| crystal | symmetry | case | experimental value | theory | remark | result |
|---|---|---|---|---|---|---|
| Sc8Ru6CoRh | Cmmm | +3% uniaxial strain along [010] | - | PET-OMAD-S (machine-learned potential) | - | E_strained − E_unstrained 8.089 meV/atom; uniaxial stress (+ tensile, − compressive) 5.440 GPa |
| RuCo2AgCu4 | R-3m | - | - | r2SCAN meta-GGA | - | formation energy per atom 0.35 eV per atom |
| dipotassium hexachlororuthenate | P-3m1 | - | - | HSE06 hybrid DFT | - | net spin moment 0.22 μB per atom |
| RbFeGaF6 | P312 | +2.4% shear strain between [0001] and [1-100] | - | mTASK | - | largest atomic spin magnetic moment 3.822 Bohr magnetons |
| MgSn4Te5 | I4/m | - | - | HSE06 hybrid DFT | - | computed direct band gap 0.872 eV |
| LiLuNiPb | F-43m | - | - | rev-vdW-DF2 | - | computed VBM–CBM gap 0.29 eV |
| RuCo3Ni3 | R3m | biaxial ε∥ = +2.25%, (0001) plane | - | r2SCAN meta-GGA | doubtful: the average over energy may be far from the value at the Fermi level itself, and can even change the other way | density of states within about 0.2 eV of the Fermi energy 1.134 states/eV per atom |
| BaLa2PdO5 | P4/mbm | - | - | SevenNet-0 (machine-learned potential) | - | min. optical phonon freq. at Γ (imag. as negative) 67.07 cm⁻¹ |
| MgPd5Sn | P4/mmm | - | - | rVV10 | - | min. optical phonon freq. at Γ (imag. as negative) 82.07 cm⁻¹ |
| Ag2IrI6 | R-3 | - | - | HISS | - | computed VBM–CBM gap 0.00 eV |
| AgAl3In2Se8 | P-4 | - | - | HLE16 | - | electron band mass 0.31 m_e |
| lithium hydroselenide | Pmc21 | using the LiHS cell parameters | - | DFT (PBEsol) | - | computed VBM–CBM gap 2.29 eV |
| TlMgBiI6 | P312 | - | - | HSE06 hybrid DFT | - | electron band mass 1.15 m_e |
| TiNb2Mo3 | Cmmm | +1.5% biaxial (010) strain at constant perpendicular cell length | - | PET-MAD-S 1.6 (machine-learned potential) | - | E_strained − E_unstrained 7.576 meV/atom; mean biaxial stress (tension positive) 4.785 GPa |
| Ca3SeTe2 | P-3m1 | using the Ca3STe2 cell parameters | - | DFT-LDA | - | hole effective mass (harmonic mean over directions) 0.325 m_e |
| FePt2Ni | P2/m | - | - | SevenNet-l3i5 (machine-learned potential) | - | cell volume per atom 13.8 A^3/atom |
| Sc3Y2Ga2N7 | R3m | - | - | r2SCAN meta-GGA | - | cell volume per atom 11.8 A^3/atom |
| coronene (C24H12) | - | at p = 2 GPa | C24H12 (P21/c): a = 10.085, b = 4.691 Å (single crystal, 295 K, single-crystal X-ray diffraction, on the paper's own axes) | r²SCAN+D3(BJ) | doubtful: two programs disagree under rVV10 | b-axis lattice constant 4.487 Å |
| Fe3PtNi4 | Pmmm | - | - | EAM (force field) | - | cell volume per atom 11.3 A^3/atom |
| ZrSi3S8 | P-3m1 | - | - | SevenNet-0+D3(BJ) (machine-learned potential) | - | cell volume per atom 19.7 A^3/atom |
| KCuGaF6 | C2 | - | - | DFT (PBEsol) | - | optical reflectance for 589 nm light 4.261 %; refractive index at a wavelength of 589 nm 1.520; imaginary refractive index (589 nm) 0.001; refractive index at a wavelength of 193 nm 1.595; imaginary refractive index (193 nm) 0.105 |
| MgAg2GeSe4 | Ama2 | - | - | MS1 | - | hole effective mass (harmonic mean over directions) 0.259 m_e; median optical transition energy 4.346 eV |
| Sn6SiO8 | F-43m | - | Sn6SiO8 (P63mc): volume 18.77 Å³/atom (diffraction) | SevenNet-0 (machine-learned potential) | - | cell volume per atom 18.9 A^3/atom |
| La2CoCuO6 | R-3 | - | - | PET-OMat-S (machine-learned potential) | - | bulk modulus K 144 GPa |